Simulation summary

At the PBEsol level, InGa2Sb3 in P3m1 shows a formation energy from the elements of -0.09 eV atom⁻¹.

According to PBEsol, rock salt CrN in Fm-3m (remark: not the ground state) has a mean atomic volume of 8.4 Å³ per atom. As measured, it has a volume of 8.92 Å³/atom (diffraction).

At the LDA level, monoclinic ZrO2 (+2.4% axial strain in the [100] direction) shows a calculated minimum direct band gap of 3.471 eV. Measurements on unstrained ZrO2 (monoclinic, P21/c) find a smallest direct gap of 5.3 eV (electron energy loss spectroscopy).

At the PBE+rVV10L level, CuPt-ordered GaAlAs2 in R3m shows a mean atomic volume of 23.4 Å³ per atom.

According to PBE, Ir5Co3Al8 in Pmmm (remark: doubtful: it includes the strain energy of another functional's geometry) has a formation energy from the elements of -0.77 eV atom⁻¹.

According to revPBE, a sheet of ZrPtS4 (+1.6% uniaxial strain along a shortest lattice vector) has an electron affinity of 5.19 eV.

According to PBE, Pb2ScNbO6 in Pmm2 (remark: doubtful: it includes the strain energy of another functional's geometry) has a formation energy from the elements of -2.30 eV atom⁻¹.

At the vdW-DF-cx level, WTiMo2Te8 in Pmm2 (remark: doubtful: it includes the strain energy of another functional's geometry) shows a formation energy from the elements of -0.25 eV atom⁻¹.